Computed values

RbLaI2Br2 (R-3m) by r2SCAN => formation energy from the elements -1.95 eV per atom
CuIrNi₆ (#141) by r2SCAN => cell volume per atom 11.2 Å3/atom
příbramite (copper antimony diselenide) (#62) by r²SCAN+D4 => formation energy from the elements -0.24 eV per atom; vs lab value: formation enthalpy -98.49 kJ/mol (powder, 298 K, EMF)
Cs15Mn2O3 (P-6) by r2SCAN => maximum local magnetic moment 3.49 Bohr magnetons, magnetization 0.00 T, absolute spin polarisation at the Fermi level 0.0 %, E(lowest non-FM order) − E(FM) -40 meV per magnetic atom
Na₈P₂Se (#71) by r2SCAN => formation energy from the elements -0.65 eV per atom
MgLi₂Cl₄ (#74) by HSE06 => calculated lowest direct bandgap 6.88 eV
Rb2CoFeO4 (Pc) by r²SCAN+U => total magnetic moment per atom 0.12 μB/atom
Nowotny–Juza lithium zinc arsenide by HSE06 with spin-orbit coupling => difference between the direct and fundamental band gaps (HSE06+SOC) 0.06 eV, SOC-induced band gap narrowing (HSE06) 0.11 eV